- IrPtAl₂ [Cmme], on the lattice of IrCuAl2: HSE06 calculated band gap 0.0 eV
- In4SSe [C2/m]: r²SCAN+rVV10 calculated band gap 0.0 eV
- MnPtSe₄ [P1̄]: MS0 calculated band gap 0.0 eV
- ordered Hg₀.₅Cd₀.₅Se₀.₇₅Te₀.₂₅ [Pm], +0.75% biaxial strain in the (100) plane: HSE06 calculated band gap 0.3 eV
- K₄Pd₂S₃O₃ [Cm]: optPBE-vdW calculated band gap 0.5 eV
- ordered In₀.₇₅Ga₀.₂₅Se [R3m], +1.5% biaxial strain in the (0001) plane: HSE06+D3(BJ) calculated band gap 0.8 eV
- Fe6AlGaSi4 [I4/mmm]: HISS calculated band gap 0.0 eV
- Au₂H₂SeS [Cm]: HSE06+D3(BJ) calculated band gap 2.5 eV
- La₂FeZnO₆ [R3̄]: r²SCAN-L calculated band gap 0.4 eV
- ordered Hf₀.₆Zr₀.₄S₁.₂Se₀.₈ [P3m1], at 2 GPa: HISS calculated band gap 1.1 eV
- Co₂TaSi₂ [Fmmm]: TM calculated band gap 0.0 eV
- Li₂TiN₂ [P3̄m1], on the lattice of Li2HfN2: HSE06 calculated band gap 2.0 eV
- InSeF [P6₃mc]: DD-r²SCANH calculated band gap 1.3 eV
- V₃Au₂ [I4/mmm]: r2SCAN calculated band gap 0.0 eV
- rock-salt lead monosulfide, -2% biaxial strain in the (111) plane: PBEsol calculated band gap 0.0 eV [experiment: unstrained PbS (Fm-3m): band gap 0.42 eV (300 K)]
- FeCo2AlC [P4/mmm], +1% biaxial strain in the (100) plane: r2SCAN calculated band gap 0.0 eV
- Sc₂Al₂GeO₈ [C2/m]: DD-RSH-CAM calculated band gap 7.1 eV
- RbBiS₂ [R3m], on the lattice of CsBiS2: HSE06 calculated band gap 2.0 eV [experiment: unstrained RbBiS2 (R-3m): band gap 1.36 eV (300 K, thermal gap)]
- ordered Si₀.₅Ge₀.₅ [Cm]: HISS calculated band gap 1.3 eV [experiment: Si0.5Ge0.5 (alloy, amorphous): optical gap 1.43 eV (film, hydrogenated a-Si,Ge:H, about 50 at.% Ge, magnetron sputtered, Tauc plot)]
- Rb₂PbCd₂Se₄ [C2/m], +3% uniaxial strain along [010]: DD-RSH-CAM calculated band gap 2.4 eV
- Au4Zr2Se3S3 [Cm]: HSE06 calculated band gap 1.3 eV
- Hf₂N₂Se [P6₃/mmc], +0.75% biaxial strain in the (0001) plane: HSE06 calculated band gap 1.5 eV
- Cd₂OTe [I4̄2d]: HSE06 calculated band gap 0.5 eV
- ZnSc₂SnN₄ [I4̄]: r²SCAN0+SOC calculated band gap 4.4 eV